First-principles data

formula & space group & case & theory & remark & result & experiment \\
\hline
NbPO5 & P4/nmm & - & DFT-PBEsol & - & low-frequency dielectric constant 11.9 & - \\
tetragonal Pb₄C₃Ge & P-4m2 & under an applied pressure of 6 GPa & DFT-r2SCAN & - & volume 20.3 Å³ per atom & - \\
RuAg2Co3 & P3m1 & - & MACE-MPA-0 (machine-learned potential) & without LO-TO splitting & highest optical phonon frequency at Γ 243 cm^-1 & - \\
monoclinic CdSnAl₄O₈ & C2/m & - & DFT-PBE & - & hole effective mass m_h* harmonically averaged over directions 1.383 m_e & - \\
TaNbN2 & P2/m & at 3 GPa & DFT (LDA) & - & largest Nb–ligand distance in the first coordination shell 2.218 Å; ΔV/V_0 -0.823 % & - \\
orthorhombic Nb₆SiC₂N₃ & Amm2 & - & rVV10 & - & density of states N(E) averaged over approximately E_F ± 0.4 eV 0.521 states/eV per atom & - \\
monoclinic WMoN₂ & C2/c & - & PET-MAD-S 1.6 (machine-learned potential) & - & G_H 177.5 GPa; Young's modulus E in the Hill approximation 450.7 GPa & - \\
hexagonal CeAgSn & P6₃mc & - & DFT-PBEsol & - & length of lattice vector a 4.770 Å; lattice constant c 7.335 Å; mass per unit volume 8.425 g/cm³; ⟨d_NN⟩ 2.913 Å & - \\
Ti5Ge3 & P63/mcm & -3% uniaxial strain along [1-100] & PET-OMAD-S (machine-learned potential) & - & volume 15.5 Å³ per atom & unstrained Ti5Ge3 (P63/mcm): volume = 16.06 Å³/atom (diffraction) \\
beta-Mg₂P₂O₇ & C2/m & ε_biax = +1.6% in the (001) plane, all other strains zero & PBE+D3(BJ) & - & electron effective mass 0.45 m_e & - \\
Al3GaS6 & R3 & +0.75% uniaxial strain along [0001] & DFT-PBEsol & - & strain energy per atom 0.383 meV atom⁻¹; longitudinal stress in uniaxial tension (+) or compression (−) 1.133 GPa & - \\
In & I4/mmm & - & DFT-r2SCAN & doubtful & volume 26.6 Å³ per atom & volume = 25.49 Å³/atom (diffraction) \\
CuAu-I ordered InGaAs₂ & - & - & DFT-PBE & - & bulk modulus B_0 54 GPa & - \\
WSSe & - & 2D slab, in-plane ε_xx = ε_yy = +3% & DFT-PBEsol & - & ⟨d_NN⟩ 2.464 Å; vertical height h between the lowest and highest atoms 3.173 Å; minimum first-shell distance around Se 2.538 Å; largest Se–ligand distance in the first coordination shell 2.538 Å & - \\
monoclinic Pb₇SSe₃Te₃ & Cm & - & DFT-r2SCAN & - & hole effective mass m_h* harmonically averaged over directions 0.168 m_e & - \\
spinel Si₃N₄ & - & under an applied pressure of 1.5 GPa & DFT-PBE & - & ΔH relative to P31c 123.2 meV atom⁻¹ & - \\
trigonal Mo₄SeTe₇ & P3m1 & uniaxial strain ∥ [1-100]: +1% & rev-vdW-DF2 & - & electron effective mass 0.81 m_e & - \\
rhombohedral Nb₃Mo₃CoAg & R3 & - & MACE-MPA-0 (machine-learned potential) & - & lowest ω_opt(Γ) (< 0 if imaginary) 98.50 cm^-1 & - \\
rock-salt KBr & Fm-3m & - & GW (G0W0 from PBEsol) & - & calculated VBM–CBM gap 7.04 eV & band gap = 7.4 eV \\
MgCo3O4 & P3m1 & - & PET-OMat-S (machine-learned potential) & - & c44 24.57 GPa & - \\
HfTi6C2N5 & R3m & -2.4% biaxial strain in the (0001) plane & DFT-PBEsol & - & length of lattice vector a 2.954 Å; lattice constant c 52.66 Å; mass per unit volume 7.005 g/cm³; ⟨d_NN⟩ 2.102 Å; minimum first-shell distance around Hf 2.183 Å; largest Hf–ligand distance in the first coordination shell 2.194 Å & - \\
trigonal MnFeAsCl & P3m1 & under an applied pressure of 4 GPa & MACE-MPA-0 (machine-learned potential) & doubtful: it relaxed to a cell whose proportions differ from the given one's by over 8% & volume 16.3 Å³ per atom & - \\
NiSn & Pnma & - & DFT (LDA) & - & volume 15.8 Å³ per atom & NiSn (P63/mmc): volume = 18.18 Å³/atom (diffraction) \\
ZrWO5 & I4mm & - & DFT-r2SCAN & - & formation energy per atom -2.74 eV atom⁻¹ & - \\